Computed values

## TlBiO3 [Pbcm], on the lattice of TlVO3
HSE06 results
calculated smallest direct gap: 1.703 eV

## ordered Rb$_{0.6}$Na$_{0.4}$Br [No. 139], lattice fixed to that of K$_3$Na$_2$Br$_5$
PBE0 results
calculated smallest direct gap: 5.922 eV

## LaBiAl$_2$O$_6$ [No. 155]
HSE06@PBE results
calculated smallest direct gap: 3.923 eV

## ordered Sn$_{0.125}$Si$_{0.875}$ [No. 8]
r2SCAN results
calculated smallest direct gap: 0.739 eV

## Li4PCl [R-3m], +1% biaxial strain in the (0001) plane
LDA results
calculated smallest direct gap: 0.591 eV

## ordered AlAs$_{0.5}$Sb$_{0.5}$ [No. 156], ε$_{biax}$ = -1% in the (0001) plane
HSE06@PBE results
calculated smallest direct gap: 1.001 eV

## BiAlO$_3$ [No. 160], ε$_{biax}$ = +2.4% in the (0001) plane
revTPSS results
calculated smallest direct gap: 2.868 eV

## alpha-GeTe [R3m], +2.25% biaxial strain in the (0001) plane
PBEsol results
calculated smallest direct gap: 0.721 eV

## InF$_3$ [No. 221], ε$_{biax}$ = -2.4% in the (001) plane
LDA results
calculated smallest direct gap: 4.375 eV
lab value: unstrained InF3 (R-3c): band gap 8.2 eV

## SnCd$_4$S$_4$Se [No. 119]
LDA results
calculated smallest direct gap: 0.764 eV

## Ga3Al3As5Sb [P3m1], +2% biaxial strain in the (0001) plane, other dimensions held
HSE06 results
calculated smallest direct gap: 0.522 eV

## CaF2 [Fm-3m], -2.4% biaxial strain in the (001) plane
PBE results
calculated smallest direct gap: 7.760 eV
lab value: unstrained CaF2 (fluorite, Fm-3m): smallest direct gap 11.7 eV (single crystal, Γ15-Γ1 interband transition, above exciton peak, reflection spectra)

## Li8HfO6 [R-3], at 6 GPa
WC results
calculated smallest direct gap: 5.785 eV

## Zr$_3$GeO$_8$ [No. 8]
PBE results
calculated smallest direct gap: 3.970 eV

## W2MoO9 [P4/mmm]
r2SCAN results
calculated smallest direct gap: 0.893 eV

## GaSe, isolated sheet, isotropic in-plane strain of +1.5%
vdW-DF2 results
calculated smallest direct gap: 1.015 eV

## Sc2AlGaN4 [P3m1]
PBE results
calculated smallest direct gap: 2.425 eV

## Rb$_4$PF [No. 187]
RPBE results
calculated smallest direct gap: 0.742 eV

## Ge5SiN8 [Pm], +1.2% shear strain between [010] and [001]
PBE results
calculated smallest direct gap: 2.267 eV

## AlBN$_2$ [No. 8]
r²SCAN+rVV10 results
calculated smallest direct gap: 3.283 eV

## beta-Ge$_3$N$_4$ [No. 176]
HSE06@PBE results
calculated smallest direct gap: 3.600 eV

## ordered Si$_{0.5}$Ge$_{0.5}$ [No. 156], +3% equibiaxial strain in (0001), other strain components zero
PBE results
remark: doubtful: the gap is so narrow that the bands may be crossed or inverted
calculated smallest direct gap: 0.109 eV

## Zn$_2$HfGeO$_6$ [No. 146]
TPSS results
calculated smallest direct gap: 2.897 eV

## cubic CaTiO3 [Pm-3m]
GW (G₀W₀@PBE) results
calculated smallest direct gap: 3.802 eV
lab value: CaTiO3 (orthorhombic perovskite, Pnma): smallest direct gap 3.5 eV (Gamma-Gamma, approximate)

## ordered PbS$_{0.5}$Se$_{0.5}$ [No. 166], ε$_{biax}$ = +0.5% in the (0001) plane
r2SCAN results
calculated smallest direct gap: 0.693 eV
lab value: unstrained PbS0.5Se0.5 (alloy, Fm-3m): band gap 0.33 eV (300 K)

## SnWO5 [I4mm], at 3 GPa
PBE results
calculated smallest direct gap: 2.484 eV

## Ca2TiSiO6 [Fm-3m], +1.2% uniaxial strain along [001]
PBE results
calculated smallest direct gap: 2.350 eV

## PbCdTe$_2$ [No. 156], pressure: 1.5 GPa
HSE06 results
calculated smallest direct gap: 1.781 eV

## CsPbI$_2$Br [No. 123], pressure: 2 GPa
LDA results
calculated smallest direct gap: 0.643 eV

## beta-TaNO [P21/c]
PBE0@PBE results
calculated smallest direct gap: 4.195 eV
lab value: smallest direct gap 2.67 eV (powder, optical)

## Cd$_3$F$_2$Br$_2$Cl$_2$ [No. 69], under uniaxial strain of -1% in the [010] direction
HSE06@PBE results
calculated smallest direct gap: 3.587 eV

## YLaSi$_2$O$_7$ [No. 5], lattice fixed to that of YLuSi$_2$O$_7$
r2SCAN results
calculated smallest direct gap: 5.790 eV